compound	symmetry	case	experiment	functional	remark	result
WS$_2$	P6$_3$/mmc	ultrathin sheet, 2-layer	WS2 (P63/mmc): optical gap 2.09 eV (film, 1 layer, 0 K, A exciton in transmission)	RPBE	-	calculated VBM–CBM gap 1.42 eV
Mo$_2$W$_2$SSe$_7$	P3m1	Nb substitutional on W (Nb$_{W}$) (site 2 of 2), 1-in-6 replacement	-	LDA	doubtful: it includes the strain energy of another functional's geometry	substitutional energy -0.96 eV
TiMoS2Te2	P-6m2	As substituting for Te, 1 in 8	-	PBE+D3(BJ)	-	DOS within ~0.4 eV of E$_F$ 0.643 states/eV per atom; near-E$_F$ spin polarization 9.74 %; total spin moment per cell 0.866 μ_B; highest spin magnetic moment among all atomic sites 0.181 μ_B
FeBiLaScO$_6$	R3	-	-	PBEsol	not the ground state	Θ$_D$ (elastic) 405.5 K
normal spinel Ga$_2$MgO$_4$	-	neutral Ga monovacancy (V$_{Ga}$), 28-atom cell, chemical potentials of the pure elements	-	MACE-MPA-0 (machine-learned potential)	-	formation energy E$_f$ 9.18 eV
C40 NbSi2	P6222	(0001) surface, 4.4 Å film	NbSi2 (P6222): work function 4.18 eV (298 K)	r2SCAN	-	vacuum work function 4.33 eV
ordered Hf$_{0.6}$Zr$_{0.4}$	C2/m	(001) surface plane, 14.5 Å thin film	-	LDA	doubtful: it includes the strain energy of another functional's geometry	surface energy γ 2.22 J m-2
CuAl	R-3m	-	CuAl (η, C2/m): density 5.31 g/cm³	PBE	-	a-axis lattice constant 2.789 angstrom; c lattice constant 12.37 angstrom; mass per unit volume 5.410 g/cm³; mean distance to the closest neighbouring atom 2.616 angstrom; shortest interatomic contact 2.616 angstrom
NbV$_2$TiO$_8$	Pmmm	-	-	PBEsol	-	volume 10.4 Å³ per atom
TiSnSSe3	-	As substituting for S in a sheet, 1 in 6	-	PBE	-	vacuum work function 5.34 eV
Ga3As2Sb	Cm	-	-	PBEsol	-	a-axis lattice constant 13.61 angstrom; unit-cell edge length b 4.118 angstrom; c lattice constant 11.61 angstrom; lattice parameter β (conventional cell) 115.1 deg
In$_2$Ag$_2$TeSe$_3$	Fmm2	-	-	PBEsol	-	heat of formation -0.32 eV atom⁻¹
Al$_2$O$_3$	R-3	-	Al2O3 (sapphire, R-3c): band gap 8.86 eV (perpendicular orientation)	HSE06@PBE	-	calculated direct band gap 7.636 eV
zinc-blende InP	F-43m	(110) surface, 12.6 Å film	ionisation energy 5.85 eV ((110) face, photoemission)	PBE	-	ionization potential 5.19 eV
GeSc$_2$SeTe$_3$	Imm2	(010) surface plane, 8.6 Å thin film	-	PBEsol	-	ionization potential 4.27 eV
SnPbBr$_4$	C2/m	ultrathin sheet, 1 monolayer	-	PBE0@PBE	-	electron affinity 3.61 eV